First-principles data

We ran WC on RbNaO [P4/nmm, #129] (at 3 GPa) and found that its V/N is 19.8 Å3/atom.
When Sn$_2$GeSi$_3$N$_8$ [Pm, #6] is calculated with DFT-PBEsol, the V/N is 12.4 Å3/atom.
We ran PBE+D3(BJ) on InAl$_3$P$_2$As$_2$ [Pm, #6] and found that its V/N is 22.8 Å3/atom.
We ran DFT-PBEsol on NaMo6Se8 [R-3] (-2.4% biaxial strain in the (0001) plane) and found that its V/N is 19.6 Å3/atom. Experimentally, unstrained NaMo6Se8 (R-3) has a volume of 20.66 Å³/atom (300 K, diffraction).
We ran MACE-MPA-0+D3(BJ) (machine-learned potential) on TiSi$_2$O$_6$ [C2, #5] (+1.5% biaxial strain in the (001) plane) and found that its V/N is 14.7 Å3/atom.
When HfZrSi$_2$O$_8$ [Pmm2, #25] (at 7.5 GPa) is calculated with PET-OMat-S (machine-learned potential), the V/N is 10.0 Å3/atom.
We ran DFT-PBEsol on Fe$_3$GaP [Pm$\bar{3}$m, #221] and found that its V/N is 13.8 Å3/atom.
When strontia [P6$_3$/mmc, #194] (started as wurtzite) is calculated with rigid-ion Morse (force field), the V/N is 21.0 Å3/atom. Experiment gives SrO (Fm-3m) a volume of 17.19 Å³/atom (298 K, diffraction).
We ran SevenNet-0 (machine-learned potential) on WTiSi$_2$ [Pmc2$_1$, #26] and found that its V/N is 14.5 Å3/atom.
When cubic zirconium trialuminide is calculated with SCAN, the V/N is 16.9 Å3/atom. When ZrAl3 (I4/mmm) is measured, the volume is 17.28 Å³/atom (diffraction).
When GaSn11 [Cm] is calculated with DFT-PBEsol, the V/N is 26.1 Å3/atom.
When romarchite (stannous oxide) (+2.4% uniaxial strain along [001]) is calculated with DFT (LDA), the V/N is 16.6 Å3/atom. As measured, unstrained SnO (P4/nmm) has a volume of 18.13 Å³/atom (296 K, diffraction).
We ran DFT-PBEsol on LiBaP [P-62m] (+1.6% biaxial strain in the (0001) plane) and found that its V/N is 25.3 Å3/atom.
We ran PBE+D3(BJ) on Cu$_2$CdGeO$_4$ [P$\bar{3}$m1, #164] and found that its V/N is 11.7 Å3/atom.
When ordered Na$_{0.8}$Li$_{0.2}$F [R$\bar{3}$m, #166] (-0.5% uniaxial strain along [0001]) is calculated with DFT-PBEsol, the V/N is 11.6 Å3/atom.
When Sc2InGaO6 [P-3m1] (+1.5% uniaxial strain along [0001]) is calculated with DFT-PBE, the V/N is 12.7 Å3/atom.